{"compound": "Y2FeZnC", "space_group": "P4/mmm", "system": "+3.6% uniaxial strain along [110]", "method": "DFT-PBEsol", "density of states N(E) averaged over approximately EF ± 0.2 eV [states/eV per atom]": 0.430, "ΔE vs. the undeformed cell [meV/atom]": 7.418, "uniaxial stress σ (positive in tension) [GPa]": 3.856}
{"compound": "Mg₃HgS₄", "space_group": "Cmmm, orthorhombic", "system": "[100], [010] shear strain component = +3.6%", "method": "HISS", "theoretical minimum direct band gap [eV]": 1.578, "ΔE vs. the undeformed cell [meV/atom]": 3.650, "τ [GPa]": 1.763}
{"compound": "Ni₅Pd", "space_group": "R32, rhombohedral", "method": "DFT-PBEsol", "single-crystal elastic constant C13 [GPa]": 146.9, "single-crystal elastic constant C33 [GPa]": 363.9, "single-crystal elastic constant C44 [GPa]": 57.83, "largest local spin magnetic moment μ_spin [μ_B]": 0.706, "ν (Hill average)": 0.344, "longitudinal acoustic velocity (polycrystalline average) [km/s]": 5.707}
{"compound": "InGa3PAs3", "space_group": "Amm2", "method": "SevenNet-0 (machine-learned potential)", "formation energy from the elements [eV/atom]": -0.3}
{"compound": "Ag₂PbO₂", "space_group": "C2/c, monoclinic", "method": "DFT (r2SCAN)", "shortest center-to-vertex distance in the Ag coordination polyhedron [angstrom]": 2.095, "d_max from Ag to its first coordination shell [angstrom]": 2.097}
{"compound": "TiO₂-II", "space_group": "Pbcn, orthorhombic", "system": "-1.2% axial strain in the [010] direction", "method": "mBEEF", "V/N [A^3/atom]": 10, "expt.": "unstrained TiO2 (P42/mnm): volume 10.41 Å³/atom (diffraction)"}
{"compound": "Mg₂Hg₂SeTe₃", "space_group": "P3m1, trigonal", "method": "MACE-MPA-0 (machine-learned potential)", "Hill-averaged shear modulus GH [GPa]": 12.76, "polycrystalline Young's modulus (Hill) [GPa]": 34.01, "single-crystal elastic constant C11 [GPa]": 54.00, "single-crystal elastic constant C12 [GPa]": 29.57, "single-crystal elastic constant C13 [GPa]": 20.60, "single-crystal elastic constant C33 [GPa]": 56.25}
{"compound": "Ruddlesden-Popper Ba₂ZrO₄", "method": "rigid-ion Morse (force field)", "V/N [A^3/atom]": 17, "expt.": "volume 17.16 Å³/atom (diffraction)"}
{"compound": "Cs₆H₄IBr", "space_group": "C2/m, monoclinic", "method": "optB88-vdW", "V/N [A^3/atom]": 38}
{"compound": "L12-ordered CrPt₃", "method": "DFT-PBEsol", "remark": "without LO-TO splitting", "maximum zone-center phonon frequency (no LO-TO splitting) [cm-1]": 208}
{"compound": "vacancy-ordered double perovskite Cs2HfBr6", "space_group": "Fm-3m", "system": "on the lattice of Cs2HfCl6", "method": "hybrid DFT (HSE06)", "theoretical minimum direct band gap [eV]": 4.373}
{"compound": "LaNiN", "space_group": "P4₂/mmc, tetragonal", "method": "DFT-PBEsol", "bulk modulus B [GPa]": 138}